Calculated properties

## double perovskite Ca₂AlTaO₆
HSE06+D3 results
calculated band-gap energy: 5.98 eV

## Al in Fm-3m
revPBE+D3 results
lattice parameter a: 3.949 angstrom
lab value: a = 4.05 Å (99.5% purity)

## CsTi3Bi5 in P6/mmm
r2SCAN+D3 results
K0: 32 GPa

## monoclinic zinc diarsenide, on the r2SCAN structure
evGW0 results
calculated band-gap energy: 1.07 eV
lab value: band gap = 0.92 eV

## rocksalt tin telluride in Fm3̄m, cubic
PET-MAD, harmonic, on a structure that the potential relaxed and DFT didn't results
remark: too near zero to be told from an imaginary frequency
zone-center transverse-optic mode frequency ωTO: 7.10 1/cm
lab value: zone-centre TO phonon = 3.2 meV (rock salt, 4 K)

## eitelite Na₂Mg(CO₃)₂
revPBE results
lattice parameter a: 5.052 angstrom
c: 17.083 angstrom
lab value: a = 4.939, c = 16.382 Å (single crystal, synchrotron single-crystal XRD)

## CdCl2-type cobalt chloride
PBE+U results
lattice parameter a: 3.611 angstrom
c: 20.130 angstrom
lab value: a = 3.553, c = 17.41 Å (CdCl2 type, 298 K)

## alabandite (manganese sulfide)
BLYP results
atomic volume: 18.0 Å^3/atom
lab value: volume = 17.82 Å³/atom (diffraction)

## TlAgTe₂ in I4̄m2, tetragonal
optB88-vdW results
ΔHf: -0.03 eV per atom
lab value: formation enthalpy = -71.51 kJ/mol, or -0.1853 eV/atom (298 K, EMF)

## CdI2-type cobalt(II) bromide
r2SCANh results
remark: in its own antiferromagnetic order
magnetic moment: 0.00 Bohr magnetons per atom

## α-calcium hydride
RPBE results
ΔHf: -0.48 eV per atom
lab value: formation enthalpy = -186.2 kJ/mol (298 K)

## scheelite-type barium molybdate in I4₁/a, tetragonal
vdW-DF-cx, under hydrostatic pressure results
K0: 62 GPa
lab value: bulk modulus = 56 GPa (scheelite, high-pressure synchrotron powder X-ray diffraction)

## CuAl2-type Zr₂Ni
HSEsol results
μ_spin(Ni): 0.00 μB

## BaLa₂In₂S₇ in Pbam, orthorhombic
r2SCAN0 results
atomic volume: 24.7 Å^3/atom

## bismuth zinc oxyborate in Pba2, orthorhombic
rVV10 results
K0: 102 GPa

## CaF2 in Fm-3m
r2SCANh results
ΘD: 522 K
lab value: Debye temperature = 470 K (fluorite)

## BaZnF4 in Cmc21
r2SCAN0 results
lattice parameter a: 4.184 angstrom
lattice constant b: 14.467 angstrom
c: 5.810 angstrom
lab value: a = 4.184, b = 14.496, c = 5.825 Å (113 K, diffraction, on the paper's own axes)

## gallium trichloride in C2/m, monoclinic
r2SCAN meta-GGA results
ΔHf: -1.30 eV per atom
lab value: formation enthalpy = -525 kJ/mol, or -1.36 eV/atom (298 K, thermochemical tables)

## chalcopyrite copper aluminum diselenide in I4̄2d, tetragonal
r2SCAN meta-GGA results
binding energy per atom relative to free atoms: 3.89 eV per atom

## trigonal selenium in P3₂21, trigonal
r2SCAN meta-GGA results
binding energy per atom relative to free atoms: 2.53 eV per atom
lab value: cohesive energy = 227 kJ/mol (atomisation energy)

## SmBiW₂O₉ in Pnma, orthorhombic
PBE+U results
remark: 4f levels left out
calculated band-gap energy: 3.02 eV

## terbium nitride in Fm3̄m, cubic
LAK results
K0: 164 GPa
lab value: bulk modulus = 176 GPa (high-pressure X-ray powder diffraction to 43 GPa)

## rutile zinc fluoride in P4₂/mnm, tetragonal, on the r2SCAN structure
r2SCAN with independent particles and r2SCAN's gap, at long wavelengths results
n: 1.55
double refraction: 0.0272
lab value: refractive index = 1.497 (rutile, single crystal)

## 1T-titanium diselenide
RPBE results
remark: it relaxed far from the starting structure
ΔHf: -1.08 eV per atom